DFT results

PET-OMAD-S (machine-learned potential) predicts that trigonal Ru₂SrS₆ [P-31m] has a cell volume per atom of 18.6 Å³/atom.

r²SCAN predicts that La2Y4Li5Ag [I4/mmm] has a ΔEf of 0.04 eV atom⁻¹.

HSE06 predicts that delafossite GaAgO₂ [R-3m] has a unit cell dimension a of 3.002 angstrom, a cell parameter along the c axis of 18.57 angstrom, a mass density of 7.202 g/cm3 and a mean NN distance of 2.025 angstrom. Measurements on it find a = 2.989, c = 18.534 Å (3-layer polytype, powder).

HSE06 gives orthorhombic Sn₃Cu₇Pd₂ [Imm2] a density of states within about 0.4 eV of the Fermi energy of 0.257 states/eV per atom.

r²SCAN predicts that orthorhombic NaYSrSe₃ [Cmcm] has a mh* (harmonic average over directions) of 0.578 m0.

PBEsol predicts that tetragonal CaCsP [P4/nmm] has a lowest zone-center optical phonon frequency (negative if imaginary) of 49.36 cm⁻¹.

r²SCAN gives Sc3Cu2Si4 [C2/m] a calculated energy gap of 0.00 eV.

CHGNet 0.3.0 (machine-learned potential) predicts that rhombohedral Sc₂AsTe [R-3m] (uniaxially strained by +3% along [11-20]) has a cell volume per atom of 23.4 Å³/atom.

MACE-MPA-0 (machine-learned potential) gives monoclinic Sn₂AgSe₃ [C2/m] (ordered, space group Immm) a cell volume per atom of 24.9 Å³/atom.

rev-vdW-DF2 gives monoclinic Ga₃AsSeS₂ [Cm] a cell volume per atom of 23.3 Å³/atom.

r²SCAN predicts that triclinic Ni₂PtPdSi₄ [P1] (P1 configuration, 33% heteroatomic pairs) has a ΔEf of -0.53 eV atom⁻¹.

MACE-MPA-0 (machine-learned potential) predicts that orthorhombic Ni₄FeMn [Pmmm] has a ΔEf of -0.04 eV atom⁻¹.

WC gives cubic ZnIrBa₂O₆ [Fm-3m] a calculated energy gap of 0.00 eV.

HSE06 predicts that orthorhombic AgCsO₂ [Cmcm] has a calculated energy gap of 2.76 eV.

rev-vdW-DF2 predicts that orthorhombic Ta₆Te₃S [Amm2] (at 4 GPa) has a cell volume per atom of 20.4 Å³/atom.

SevenNet-l3i5 (machine-learned potential) predicts that monoclinic IrTa₉ [C2/m] (uniaxially strained by -1% along [010]) has a cell volume per atom of 17.9 Å³/atom.

WC predicts that monoclinic MgBa₅Te₅S [Cm] has a calculated minimum direct band gap of 1.733 eV.

HSE06 gives tetragonal AlAgTe₂ [I-42d] (-3% (100) biaxial strain) a calculated minimum direct band gap of 2.138 eV, a mh* (harmonic average over directions) of 0.334 m0, a strain energy of 9.719 meV per atom and a mean in-plane stress (negative in compression) of -1.699 GPa. Experimentally, unstrained AlAgTe2 (I-42d) has a band gap of 2.3 eV.

PET-OMat-S (machine-learned potential) gives TiSe [Pnma] (-1.6% uniaxial strain along [001]) a cell volume per atom of 17.5 Å³/atom. Experimentally, unstrained TiSe (Pnma) has a volume of 17.56 Å³/atom (diffraction).

PET-OMat-S (machine-learned potential) predicts that M-type LuTaO4 [C2/c] (-0.5% biaxial strain in the (001) plane) has a strain energy of 0.490 meV per atom and a mean in-plane stress (negative in compression) of -1.286 GPa.

rev-vdW-DF2 predicts that monoclinic RuO₄ [C2/c] (-1% (100) biaxial strain) has an electron effective mass of 2.42 m0.

PBEsol gives triclinic GaMnCuS₃ [P1] (spin spiral with a rotation angle of 90°) a highest spin magnetic moment among all atomic sites of 4.119 μ_B and an energy relative to the ferromagnetically initialized state of -12.08 meV per Mn atom.

DD-r2SCANH predicts that rhombohedral ZrRb₂I₃Br₃ [R-3m] (at 3 GPa) has a calculated energy gap of 3.17 eV.

PBEsol predicts that trigonal NbTaMn [P3m1] has a density of states within about 0.2 eV of the Fermi energy of 0.737 states/eV per atom, an average electron speed at the Fermi level of 4.439 10⁵ m/s, a modulus of rigidity (Hill average) of 77.13 GPa, an isotropic Young's modulus in the Voigt–Reuss–Hill (VRH) scheme of 206.8 GPa, an elastic stiffness constant C11 of 318.4 GPa and an elastic stiffness constant C12 of 183.4 GPa.

optB88-vdW gives BaHOBr [P63mc] (on the lattice of SrHOBr) a compression modulus of 58 GPa.

HISS+SOC gives rhombohedral Hg₂Pb₂SSe₃ [R3m] a calculated minimum direct band gap of 1.249 eV.

r²SCAN gives orthorhombic Co₃B₂ [Imma] a density of states within about 0.2 eV of the Fermi energy of 0.483 states/eV per atom, a spin polarization near EF of -11.22 % and a highest spin magnetic moment among all atomic sites of 0.581 μ_B.

PBEsol gives hexagonal PdS [P6₃/mmc] (+2% equibiaxial strain in (0001), other strain components zero) a lowest zone-center optical phonon frequency (negative if imaginary) of 72.82 cm⁻¹.

PBEsol+D3 predicts that beta-tridymite SiO₂ ([11-20]–[0001] shear strain: +2.25%) has a strain energy of 1.160 meV per atom and a stress in shear of 0.957 GPa.

HSE06 gives trigonal GaSc₂F₉ [P-3m1] (uniaxially strained by -1.2% along [0001]) a unit cell dimension a of 5.617 angstrom, a cell parameter along the c axis of 6.776 angstrom, a mass density of 2.966 g/cm3, a mean NN distance of 1.943 angstrom, a distance from scandium to the closest atom in its first coordination shell of 2.010 angstrom and a d_max from Sc to its first coordination shell of 2.024 angstrom.

r²SCAN gives orthorhombic RhLi₂Cs₂O₄ [Immm] a unit cell dimension a of 3.515 angstrom, a unit cell dimension b of 6.241 angstrom, a cell parameter along the c axis of 13.30 angstrom, a mass density of 5.084 g/cm3, a mean NN distance of 2.165 angstrom and a distance from cesium to the closest atom in its first coordination shell of 3.123 angstrom.

r2SCAN+D3(BJ) predicts that triclinic C₄H₈N₁₀O₈ [P-1] (at 3 GPa) has a lowest zone-center optical phonon frequency (negative if imaginary) of 70.17 cm⁻¹.